DFT results

zinc telluride (ZnTe) (space group I4/m, no. 87)
functional: HSE06
formation energy: -0.50 eV per atom
experiment: ZnTe (F-43m): formation enthalpy -119.2 kJ/mol, or -0.6177 eV/atom (experimental value from handbooks)

CdHg2Te4Zn (space group P-4m2, no. 115)
functional: GAM
lowest ω_opt(Γ) (< 0 if imaginary): 15.89 1/cm

Al2GaInP4 (space group Cm, no. 8)
functional: MS1
mean atomic volume: 21.9 Å³ per atom

stannite CZGeSe (space group I-42m, no. 121), -1% (001) biaxial strain
functional: PBEsol
elastic strain energy: 1.066 meV/atom
⟨σ∥⟩ (tension positive): -0.807 GPa

3R-silver gallate, uniaxial strain ε = -1% along [11-20]
functional: HSE06
average Poisson strain: 0.225 %

B2CS (space group I-42d, no. 122)
functional: LDA
elastic stiffness c13: 114.4 GPa
elastic stiffness c33: 498.9 GPa
elastic stiffness c44: 260.7 GPa
ν_VRH: 0.132
longitudinal acoustic velocity (polycrystalline average): 12.93 km/s
transverse wave speed cT in a polycrystalline solid: 8.424 km/s

LiScI4 (space group P2/m)
functional: HSE06+D3
a-axis lattice constant: 7.413 angstrom
b: 4.164 angstrom
c-axis length: 7.234 angstrom
ρ: 4.361 g/cm^3
mean nearest-neighbour distance: 2.878 angstrom
average distance d_avg from Sc to the 6 nearest atoms: 2.892 angstrom

O6Sr2TiZr (space group C2/m, no. 12)
functional: HISS
B0: 186 GPa

ferroelectric orthorhombic hafnium(IV) oxide, uniaxial strain ε = -3% along [001]
functional: evGW0@r2SCAN
computed minimum direct band gap: 6.614 eV
experiment: unstrained HfO2 (monoclinic, P21/c): smallest direct gap 5.61 eV (powder, 300 K, diffuse reflectance)

Cd3K6O (space group C2/m, no. 12)
functional: PBEsol
mean atomic volume: 37.5 Å³ per atom

AsBa2KO5 (space group Immm, no. 71)
functional: GAM
remark: doubtful: it includes the strain energy of another functional's geometry
formation energy: -1.70 eV per atom

strontium disilicide (SrSi2) (space group R-3m, no. 166)
functional: r²SCAN
ρ: 3.295 g/cm^3
mean nearest-neighbour distance: 2.675 angstrom
a-axis lattice constant: 3.956 angstrom
c-axis length: 32.08 angstrom
d_min(Sr–any atom): 3.152 angstrom
experiment: SrSi2 (phase not stated): density 3.35 g/cm³ (cubic)

Ga2MnV (space group F-43m, no. 216)
functional: HISS
remark: doubtful: a missing or small moment may come from starting with too little spin, or none
lowest ω_opt(Γ) (< 0 if imaginary): -152.9 1/cm

AsBiLa6O12 (space group R-3, no. 148)
functional: r2SCAN+D3(BJ)-ATM
remark: doubtful: the cell and its end members may not have kept one structure
excess enthalpy over a mechanical mixture of R-3 La3BiO6 and R-3 La3AsO6: -19.12 meV/atom

AlIn2Sc3 (space group P4/mmm, no. 123)
functional: r²SCAN
remark: doubtful
phonon-limited in-plane resistivity ρab at 300 K: 26.68 uOhm cm
c-axis resistivity due to electron-phonon scattering at 300 K: 34.12 uOhm cm
electron-phonon coupling constant λ: 0.250
electron mean free path (EMFP) at 300 K: 6.214 nm

ScInN2 (space group R3m), -1.5% biaxial strain in the (0001) plane
functional: PBEsol
computed minimum direct band gap: 1.353 eV

manganous oxide (MnO) (space group P42/mmc, no. 131)
functional: PBEsol
remark: not the ground state
ρ: 5.468 g/cm^3
mean nearest-neighbour distance: 1.928 angstrom
a-axis lattice constant: 2.936 angstrom
c-axis length: 4.999 angstrom
avg. NN distance at the Mn site (4 neighbors): 1.928 angstrom
experiment: MnO (cubic, Fm-3m): density 5.37 g/cm³ (298 K)

germanium(II) selenide (GeSe) (space group Cmcm, no. 63)
functional: HISS+SOC
remark: doubtful
computed minimum direct band gap: 0.577 eV
experiment: GeSe (Pnma): smallest direct gap 1.15 eV (single crystal, room-temperature absorption)

O4Sr3Zn (space group I-42m, no. 121)
functional: PBEsol
remark: doubtful: the cell is unstable against strain in DFT
elastic stiffness c11: 204.0 GPa
elastic stiffness c12: 75.56 GPa
elastic stiffness c13: 51.26 GPa
elastic stiffness c33: 55.11 GPa
elastic stiffness c44: 10.94 GPa

CaCrOSe (space group Pmn21)
functional: PBEsol
mean atomic volume: 17.8 Å³ per atom

AsNOTh2 (space group P3m1, no. 156), +0.5% (0001) biaxial strain
functional: r²SCAN
elastic strain energy: 0.749 meV/atom
⟨σ∥⟩ (tension positive): 1.182 GPa

InGaTe2 (space group Pmn21)
functional: PET-OMAD-S (machine-learned potential)
formation energy: -0.24 eV per atom

Al2GeS (space group I-42d, no. 122)
functional: SG4
harmonic average of the effective mass of holes over crystal directions: 0.527 m_e
Hill-averaged shear modulus GH: 31.42 GPa
VRH Young's modulus: 81.67 GPa
elastic stiffness c11: 91.65 GPa
elastic stiffness c12: 58.31 GPa

Al5As3Se3 (space group Pmm2, no. 25)
functional: LDA
formation energy: -0.62 eV per atom